First-principles data

At the MS2 level, P replacing Si (PSi) in SiC (R3m, No. 160) (under -1% of biaxial strain in the (111) plane, 1 in 16) (remark: doubtful) shows a total spin magnetic moment of the cell of 0.112 μB and a highest spin moment of any atom of 0.006 μB.

According to DFT (PBEsol), 3C-Ag (111) (9.6 Å film) (remark: doubtful: it includes the strain energy of another functional's geometry) has a surface energy per unit area of 1.0 J m-2. Experiment gives Ag (Fm-3m) a mean surface energy of 1.14 J/m².

At the HSE06@PBE level, Ga<sub>2</sub>Al<sub>3</sub>NP<sub>4</sub> (010) (Cm, No. 8) (7.4 Å film) shows a theoretical smallest direct gap of 2.337 eV.

At the PET-OMAD-S (machine-learned potential) level, TiTaSi<sub>4</sub> (P2<sub>1</sub>/m, No. 11) shows a volume of 14 A^3/atom.

According to r2SCAN meta-GGA, AgInW<sub>2</sub>O<sub>8</sub> (P2/c, No. 13) has an a-axis length of 10.26 Å, a b-axis length of 5.845 Å, a unit-cell parameter c of 5.061 Å, a ρ<sub>calc</sub> of 7.860 g/cc, a mean distance to the closest neighbouring atom of 1.909 Å and a ∠(a, c) of the conventional cell of 90.99 °. Experiment gives it a = 10.44, b = 5.87, c = 5.07 Å (crystal structure determination, on the paper's own axes).

At the HSE06@PBE level, Li<sub>2</sub>TaNbO<sub>6</sub> (R3, No. 146) shows a theoretical band gap E<sub>g</sub> of 5.5 eV.

At the DFT (PBE) level, orthorhombic PtSi (100) (Pnma, No. 62) (5.7 Å film) shows a mean distance to the closest neighbouring atom of 2.394 Å, a slab thickness between the outermost nuclei of 4.638 Å and a minimum atomic pair distance r<sub>min</sub> of 2.378 Å.

At the DFT (PBE) level, Ge<sub>2</sub>N<sub>2</sub>O (010) (Cmc2<sub>1</sub>, No. 36) (5.8 Å film) shows an electron affinity of 4.8 eV.

According to AM05, Hg replacing Al (HgAl) in CuAlSi<sub>2</sub>O<sub>6</sub> (C2/c, No. 15) (1 in 4) (remark: doubtful: the moment doesn't fit the electron count, so bands are partly filled on this k-mesh) has a total spin magnetic moment of the cell of 0.794 μB and a highest spin moment of any atom of 0.314 μB.

At the MS2 level, a sheet of WMoSTe3 (Pmc21) (1 layer) (remark: doubtful: it includes the strain energy of another functional's geometry) shows a formation enthalpy of -0.3 eV/atom.

At the r2SCAN meta-GGA level, Ti<sub>3</sub>Pd<sub>5</sub> (110) (P4/mmm, No. 123) (7.0 Å film) shows a density of states within about 0.2 eV of the Fermi energy of 0.788 states/eV per atom.

At the r2SCAN meta-GGA level, Ti replacing vanadium (Ti<sub>V</sub>) in TaVO<sub>5</sub> (Pnma, No. 62) (1 in 4) shows a theoretical E<sub>gap</sub> (HOMO-LUMO) of 0.000 eV.